{"formula": "wurtzite MnO", "case": "spins antiparallel between neighbouring (0001) planes", "xc": "LAK", "largest atomic spin magnetic moment [Bohr magnetons]": 4.356, "experiment": "MnO (Fm-3m): ordered moment 5 μB (for Mn, neutron diffraction)"}
{"formula": "Ta3VSe8", "case": "nanosheet", "xc": "PBEsol", "remark": "doubtful", "largest atomic spin magnetic moment [Bohr magnetons]": 0.557}
{"formula": "Hf3VS8", "sg": "P-3m1", "xc": "LDA", "largest atomic spin magnetic moment [Bohr magnetons]": 1.112}
{"formula": "LaCuCoSn2", "sg": "P4/nmm", "xc": "PBE", "largest atomic spin magnetic moment [Bohr magnetons]": 0.000}
{"formula": "Ba2TiRuO6", "sg": "P4/mmm", "case": "-1% biaxial strain in the (001) plane", "xc": "PBEsol", "remark": "doubtful", "largest atomic spin magnetic moment [Bohr magnetons]": 0.190}
{"formula": "La2CoAlO6", "sg": "P4/mmm", "case": "+2% biaxial strain in the (100) plane, other dimensions held", "xc": "rSCAN", "largest atomic spin magnetic moment [Bohr magnetons]": 1.878}
{"formula": "EuPbS2", "sg": "R-3m", "case": "(0001) biaxial strain, ε = -1.5%", "xc": "r2SCAN", "largest atomic spin magnetic moment [Bohr magnetons]": 6.529}
{"formula": "Lu2CrAl8", "sg": "P4/mmm", "xc": "PBE", "largest atomic spin magnetic moment [Bohr magnetons]": 2.090}
{"formula": "Cr2Co5Ge5", "sg": "Cmcm", "xc": "PBE", "largest atomic spin magnetic moment [Bohr magnetons]": 0.590}
{"formula": "Sr3VMnO8", "sg": "R3m", "case": "(0001) biaxial strain, ε = +3%", "xc": "PBEsol+U", "largest atomic spin magnetic moment [Bohr magnetons]": 1.578}
{"formula": "Ca2NiWO6", "sg": "Fm-3m", "xc": "r2SCAN", "largest atomic spin magnetic moment [Bohr magnetons]": 1.671, "experiment": "Ca2NiWO6 (P21/c): ordered moment 1.94 μB (for Ni, 10 K, neutron powder diffraction)"}
{"formula": "Na2H4NiSe2O10", "sg": "P-1", "case": "(100) biaxial strain, ε = +1%", "xc": "r2SCAN0", "largest atomic spin magnetic moment [Bohr magnetons]": 1.797}
{"formula": "RbK2MnO3", "sg": "C2/m", "xc": "r2SCAN", "largest atomic spin magnetic moment [Bohr magnetons]": 3.530}
{"formula": "FePtGe2", "sg": "P21", "xc": "HSE03", "largest atomic spin magnetic moment [Bohr magnetons]": 2.765}
{"formula": "Sc6Cr8Rh7Ga8", "sg": "Fm-3m", "xc": "PBE", "largest atomic spin magnetic moment [Bohr magnetons]": 0.530}
{"formula": "CdMn2SiO6", "sg": "P-3m1", "xc": "PBE", "remark": "not the ground state", "largest atomic spin magnetic moment [Bohr magnetons]": 3.590}
{"formula": "SbFeO3", "sg": "P4mm", "xc": "PBE", "remark": "not the ground state", "largest atomic spin magnetic moment [Bohr magnetons]": 4.374}
{"formula": "CoCu3Al5", "sg": "P2/m", "case": "under an applied pressure of 4 GPa", "xc": "PBEsol", "remark": "doubtful", "largest atomic spin magnetic moment [Bohr magnetons]": 0.348}
{"formula": "Sr3Fe2Ni4P6", "sg": "Immm", "xc": "PBE", "largest atomic spin magnetic moment [Bohr magnetons]": 1.160}
{"formula": "MgMnOS", "sg": "Cm", "xc": "PBE", "largest atomic spin magnetic moment [Bohr magnetons]": 4.123}
{"formula": "FeZrO3", "sg": "R-3", "xc": "r2SCAN", "largest atomic spin magnetic moment [Bohr magnetons]": 3.670}
{"formula": "AuInCr4S8", "sg": "F-43m", "case": "magnetic ordering: ferromagnetic", "xc": "HSE06", "largest atomic spin magnetic moment [Bohr magnetons]": 2.799}
{"formula": "BiCoO3", "sg": "Pnma", "xc": "r2SCAN", "largest atomic spin magnetic moment [Bohr magnetons]": 2.880, "experiment": "BiCoO3 (tetragonal perovskite, P4mm): ordered moment 3.24 μB (for Co, 5 K, neutron powder diffraction)"}
{"formula": "CsRb2NiF6", "sg": "R-3", "xc": "PBE+U", "largest atomic spin magnetic moment [Bohr magnetons]": 2.330}